Calculated properties

SrIn2I4 (space group C2/m), at 4 GPa / DFT (PBEsol) (remark: without LO-TO splitting) / maximum zone-center phonon frequency (no LO-TO splitting): 150 1/cm
TiRuRhAl (space group F-43m) / DFT-LDA (remark: without LO-TO splitting) / maximum zone-center phonon frequency (no LO-TO splitting): 329 1/cm
HfOsCoGa (space group F-43m) / DFT (PBEsol) (remark: without LO-TO splitting) / maximum zone-center phonon frequency (no LO-TO splitting): 209 1/cm
Mg3BN3 (space group P4/mmm) / vdW-DF-cx (remark: without LO-TO splitting) / maximum zone-center phonon frequency (no LO-TO splitting): 1723 1/cm
Sr2CuO4 (space group I4/mmm), 8 GPa / r2SCAN meta-GGA (remark: without LO-TO splitting) / maximum zone-center phonon frequency (no LO-TO splitting): 631 1/cm
CaAuCuGe2 (space group I-4m2) / HSE06 hybrid DFT (remark: without LO-TO splitting) / maximum zone-center phonon frequency (no LO-TO splitting): 248 1/cm
In6P2As3Sb (space group Pmm2) / r2SCAN meta-GGA (remark: without LO-TO splitting) / maximum zone-center phonon frequency (no LO-TO splitting): 321 1/cm
LuInN2 (space group I4_1/amd) / DFT-LDA (remark: without LO-TO splitting) / maximum zone-center phonon frequency (no LO-TO splitting): 515 1/cm
Ba3PtO4 (space group I4/mmm) / PET-OMat-S+D3(BJ) (machine-learned potential) (remark: without LO-TO splitting) / maximum zone-center phonon frequency (no LO-TO splitting): 610 1/cm
Pb3SnSe3Te (space group R3m) / r2SCAN meta-GGA (remark: without LO-TO splitting) / maximum zone-center phonon frequency (no LO-TO splitting): 151 1/cm
TaTiPd2 (space group P4mm) / HSE06 hybrid DFT (remark: without LO-TO splitting) / maximum zone-center phonon frequency (no LO-TO splitting): 278 1/cm
InNiSn (space group P42/mmc) / DFT (PBEsol) (remark: without LO-TO splitting) / maximum zone-center phonon frequency (no LO-TO splitting): 199 1/cm
Rb2LaScS4 (space group P-3m1), using the Rb2YScS4 cell parameters / DFT (PBEsol) (remark: without LO-TO splitting) / maximum zone-center phonon frequency (no LO-TO splitting): 334 1/cm
Au5Ge (space group C2/m) / DFT (PBEsol) (remark: without LO-TO splitting) / maximum zone-center phonon frequency (no LO-TO splitting): 137 1/cm
Ta5Mo (space group P-3m1) / HSE06 hybrid DFT (remark: without LO-TO splitting) / maximum zone-center phonon frequency (no LO-TO splitting): 203 1/cm
clausthalite (PbSe), (110) plane strained biaxially by +2.4% / DFT (PBEsol) (remark: without LO-TO splitting) / maximum zone-center phonon frequency (no LO-TO splitting): 54 1/cm; vs measured: unstrained PbSe (Fm-3m): zone-centre TO phonon = 44 cm⁻¹ (300 K)
In2O3 (space group P6_3/mmc), 6 GPa / SevenNet-l3i5 (machine-learned potential) (remark: without LO-TO splitting) / maximum zone-center phonon frequency (no LO-TO splitting): 601 1/cm; vs measured: In2O3 (cubic bixbyite, Ia-3) at ambient pressure: highest zone-centre phonon = 628 cm⁻¹ (powder, 300 K, Raman scattering)
NbRuIrCo (space group Pmmm), (001) plane strained biaxially by +0.8% / DFT (PBEsol) (remark: without LO-TO splitting) / maximum zone-center phonon frequency (no LO-TO splitting): 207 1/cm
ordered LiGa0.5Al0.5Se2 (space group I-42m) / r2SCAN meta-GGA (remark: without LO-TO splitting) / maximum zone-center phonon frequency (no LO-TO splitting): 401 1/cm
NiAs-type NbS (space group P63/mmc), -3% biaxial strain in the (10-10) plane / HISS (remark: without LO-TO splitting) / maximum zone-center phonon frequency (no LO-TO splitting): 425 1/cm
SiC (space group Imm2), (001) plane strained biaxially by -1.5% / r2SCAN meta-GGA (remark: without LO-TO splitting) / maximum zone-center phonon frequency (no LO-TO splitting): 924 1/cm; vs measured: unstrained SiC (3C (zinc blende), F-43m): highest zone-centre phonon = 797.5 cm⁻¹ (292 K, FTIR reflectance)
Ge5S2Te3 (space group Cm) / DFT (PBEsol) (remark: without LO-TO splitting) / maximum zone-center phonon frequency (no LO-TO splitting): 249 1/cm
CaPdGa6 (space group P4/mmm) / DFT (PBEsol) (remark: without LO-TO splitting) / maximum zone-center phonon frequency (no LO-TO splitting): 256 1/cm
4H-SnS2 (space group P63mc) / r2SCAN+D3(BJ) (remark: without LO-TO splitting) / maximum zone-center phonon frequency (no LO-TO splitting): 364 1/cm; vs measured: SnS2 (P-3m1): highest zone-centre phonon = 339 cm⁻¹ (single crystal, room-temperature far-infrared reflectivity)